Calculated properties

## LuYAg2Se4 (R-3m, rhombohedral)
r²SCAN+rVV10 results
mean atomic volume: 23.3 Å3/atom

## LiMn2VO6 (R3)
r²SCAN+U results
mean atomic volume: 9.4 Å3/atom

## BaAgP (I41md, tetragonal)
r²SCAN+rVV10 results
mean atomic volume: 25.7 Å3/atom
measured: BaAgP (P63/mmc): volume = 25.76 Å³/atom (diffraction)

## Fe5B2 (Cmmm, orthorhombic)
r²SCAN results
mean atomic volume: 9.7 Å3/atom

## Cs2NaCeF6 (Fm-3m, cubic)
r²SCAN results
mean atomic volume: 19.5 Å3/atom

## silver iron sulfide (AgFeS2) (Pmc21, orthorhombic)
r²SCAN results
mean atomic volume: 20.8 Å3/atom
measured: AgFeS2 (I-42d): volume = 20.04 Å³/atom (diffraction)

## K2FeInO4 (I-4)
r²SCAN+rVV10 results
mean atomic volume: 16.4 Å3/atom

## GdTi2Ni3Sn3 (P3m1, trigonal)
r²SCAN results
mean atomic volume: 18.9 Å3/atom

## KSi3AsS5 (P1, triclinic)
r²SCAN results
mean atomic volume: 23.4 Å3/atom

## FeGeP (Pmn21, orthorhombic)
r²SCAN results
mean atomic volume: 14.0 Å3/atom

## rock salt holmium monotelluride
r²SCAN results
mean atomic volume: 28.5 Å3/atom
measured: volume = 27.67 Å³/atom (diffraction)

## Y2Ta7Ir3B8 (Pmmm, orthorhombic)
GGA-PBE results
mean atomic volume: 13.0 Å3/atom

## KLi2PS4 (I-42m, tetragonal)
HSE06 results
mean atomic volume: 21.6 Å3/atom

## RbCoO2 (P21/c)
r²SCAN+U results
mean atomic volume: 17.6 Å3/atom

## MgPdF6 (R-3, rhombohedral)
GGA-PBE results
mean atomic volume: 13.0 Å3/atom
measured: volume = 12.06 Å³/atom (diffraction)

## Na3Cu8Se8 (P-3m1, trigonal)
r²SCAN+rVV10 results
mean atomic volume: 19.7 Å3/atom

## Ca7La (Im-3m, cubic)
r²SCAN results
mean atomic volume: 42.1 Å3/atom

## ilmenite NaSbO3 (R-3)
r²SCAN results
mean atomic volume: 13.0 Å3/atom
measured: volume = 12.92 Å³/atom (diffraction)

## SiB2O5 (C2, monoclinic)
GGA-PBE results
mean atomic volume: 15.0 Å3/atom

## Pa2Re (R-3m, rhombohedral)
optB86b-vdW results
mean atomic volume: 21.0 Å3/atom

## K2AgVS4 (C2/c, monoclinic), non-spin-polarized
r²SCAN+rVV10 results
mean atomic volume: 25.4 Å3/atom
measured: K2AgVS4 (Fddd): volume = 26.18 Å³/atom (diffraction)

## CuCoO3 (R-3, rhombohedral)
r²SCAN results
mean atomic volume: 8.9 Å3/atom

## La2NiReO6 (R-3, rhombohedral)
r²SCAN+U+rVV10 results
mean atomic volume: 12.4 Å3/atom

## BaP2O6 (I-42d)
r²SCAN results
mean atomic volume: 14.5 Å3/atom
measured: BaP2O6 (P212121): volume = 13.95 Å³/atom (293 K, diffraction)

## Li3Cr4F12 (R-3)
r²SCAN+U results
mean atomic volume: 11.8 Å3/atom

## Co2Ni3Zn5 (P4mm, tetragonal)
r²SCAN results
mean atomic volume: 11.8 Å3/atom

## barium yttrium oxide (BaY2O4) (Cmcm, orthorhombic)
r²SCAN results
mean atomic volume: 15.8 Å3/atom

## LiNiInSn (F-43m, cubic)
r²SCAN results
mean atomic volume: 16.6 Å3/atom

## Tl2TeSe4 (C2/m)
r²SCAN+rVV10 results
mean atomic volume: 29.1 Å3/atom

## NaNiF3 (Pm-3m)
r²SCAN+rVV10 results
mean atomic volume: 11.9 Å3/atom
measured: NaNiF3 (Pnma): volume = 11.42 Å³/atom (diffraction)

## Li5CBr (P-6m2)
r²SCAN results
mean atomic volume: 13.9 Å3/atom

## Li3MoIr3 (P3m1, trigonal), non-spin-polarized
r²SCAN results
mean atomic volume: 14.5 Å3/atom